Computed values

Compound	Symmetry	Case	Theory	Remark	Result	experimental value
rhombohedral C2GaV(11-20) surface	R3m, No. 160	t_film = 9.9 Å	LDA	-	ionization potential 4.71 eV	-
monoclinic GeN4Si2	Pm, No. 6	point defect V_{N}⁰ (site 6 of 8), 28-atom cell, chemical potentials of the pure elements	PBEsol	-	formation energy 4.47 eV	-
Sb2Se2Te	R3m	sheet, 3 layers	HSE06	doubtful	electron affinity 5.40 eV	-
CGaMo2 MAX phase	-	point defect Sn_{Ga}, ε_biaxial = +1.2%, strain plane (0001) in the ordered-cell basis, Sn doping level 25%	r2SCAN	-	density of states within about 0.4 eV of the Fermi level 0.577 states/eV per atom	-
rhombohedral ordered Sn0.25Si0.25Ge0.5	R3m, No. 160	point defect Sb_{Sn}, substituted fraction x = 1/7	PBEsol	-	substitution energy 0.54 eV	-
Hf3SSe5	Cm	neutral Hf vacancy (next to 1 S and 5 Se), 27-atom cell, from the pure elements	optB88-vdW	doubtful: it includes the strain energy of another functional's geometry	formation energy 7.00 eV	-
cubic Cl3CsSn	-	-	r2SCAN	-	formation energy -1.61 eV per atom	-
diamond cubic Si	Fd-3m	-	PBEsol	-	shear modulus (Hill average) 61.65 GPa; Young's modulus (Hill average) 151.7 GPa; elastic constant C11 156.6 GPa; elastic constant C12 62.42 GPa; elastic constant C44 73.86 GPa; Poisson's ratio (Hill average) 0.230	shear modulus = 66.5 GPa, Young's modulus = 162 GPa, C11 = 166 GPa (diamond, ultrasonic wave propagation), C12 = 63 GPa (single crystal), C44 = 79.6 GPa (cubic, single crystal, 298 K), Poisson's ratio = 0.28 (cubic)
cubic ordered GaSb0.75As0.25	P-43m, No. 215	-	MACE-MPA-0 (machine-learned potential)	-	volume 28.3 Å³ per atom	-
orthorhombic AlLi2O4V(100) surface	Pmmn, No. 59	t_film = 10.1 Å	PBEsol	-	largest spin moment on one atom 1.395 μB	-
HgIn	R-3m	Sn substituting for In, under +2.4% of biaxial strain in the (0001) plane, 1 in 16	PBEsol	-	lattice constant a 3.683 Å; lattice constant c 12.81 Å; mean distance from the doped site to its 6 nearest neighbours 3.022 Å; change in volume per atom -0.301 %	-
BaAu2	P6/mmm	-	r2SCAN	-	mean Fermi velocity 7.372 10⁵ m/s	-
trigonal ordered ScIn0.5Ga0.5O3(10-10) surface	P-3m1, No. 164	t_film = 11.7 Å	rSCAN	-	electron affinity 3.19 eV	-
GaSb	-	slab model of the (110) surface, slab thickness of about 11 Å	SCAN	-	ionization potential 4.65 eV	-
orthorhombic In2N3Y(010) surface	Immm, No. 71	t_film = 9.7 Å	vdW-DF-C09	-	surface energy 1.20 J/m²	-
orthorhombic O4TiV(010) surface	Pmn21, No. 31	t_film = 3.7 Å	MACE-MPA-0+D3(BJ) (machine-learned potential)	-	surface energy 0.76 J/m²	-
B2NP	-	2D slab	PBE	-	mean in-plane Young's modulus of the sheet 175.6 N/m	-
trigonal ordered W0.5Mo0.5Se0.5Te1.5	P3m1, No. 156	point defect S_{Se}, substituted fraction x = 1/4	PET-OMAD-S (machine-learned potential)	doubtful: it includes the strain energy of another functional's geometry	substitution energy -0.24 eV	-
β-I2Pt(010) surface	-	t_film = 17.0 Å	HSE06	-	electron affinity 4.94 eV	-
rock-salt YbS	Fm-3m	(001) surface, 14.1 Å film	r2SCAN	4f levels left out	electron affinity 2.48 eV	-
tetragonal ordered LiCl0.5Br0.5(110) surface	P4/mmm, No. 123	t_film = 10.7 Å	PBEsol	-	calculated band gap 5.38 eV	-
monoclinic HfPtS4	P2/m, No. 10	2D slab, 3-layer stack	r²SCAN+rVV10	doubtful: the cells may differ in a second way, such as a distortion that only some of them made, so their differences needn't come from the stated change	electron affinity 5.26 eV	-
HfZrO4	Pban	-	PBEsol	-	lattice constant a 5.047 Å; lattice constant b 5.158 Å; lattice constant c 5.043 Å; density 8.442 g/cm³; mean distance to the nearest neighbour 2.048 Å; mean distance from Hf to its 4 nearest neighbours 2.041 Å	-
CoNiCu	C2/m	(100) surface, 6.1 Å film	EAM (force field)	-	surface energy 1.91 J/m²	-
trigonal ordered W0.75Mo0.25S1.25Se0.75	P3m1, No. 156	point defect V_{S}⁰ (site 3 of 5), 36 atoms/cell	PBE+D3(BJ)	-	calculated gap between filled and empty levels 0.061 eV	-
monoclinic LiSbSe2(010) surface	Cm, No. 8	t_film = 11.2 Å	PBE	doubtful: it includes the strain energy of another functional's geometry	surface energy 0.13 J/m²	-
rock-salt CaSe(001) surface	Fm-3m, No. 225	t_film = 14.7 Å	r2SCAN	-	calculated band gap 2.64 eV	bulk CaSe (NaCl structure, Fm-3m): band gap = 3.85 eV (2 K, indirect, X-Gamma)
GeNiPdSi	-	slab model of the (010) surface, ~12 Å thick, indexed on the ordered crystal's axes	PBEsol	-	work function 4.81 eV	-
rhombohedral AlInO3	R3c, No. 161	point defect Zn_{Al}, substituted fraction x = 1/8	PBE	-	net spin moment of the cell 1 μB; largest spin moment on one atom 0.090 μB	-
orthorhombic ordered Ge1.5Si1.5N4	Imm2, No. 44	point defect V_{N}⁰ (site 4 of 4), 28-atom cell, chemical potentials of the pure elements	vdW-DF-C09	doubtful: it includes the strain energy of another functional's geometry	formation energy 4.68 eV	-
AgPAsI	Pmm2	S substituting for As, 1 in 8	PBEsol	-	mean distance from the doped site to its nearest neighbour 1.983 Å; change in volume per atom 2.422 %	-
monoclinic GeO4Zr(100) surface	C2/m, No. 12	t_film = 5.6 Å	PBEsol	-	mean distance to the nearest neighbour 1.878 Å; distance between the film's outermost nuclei 3.765 Å; shortest distance between two atoms 1.794 Å	-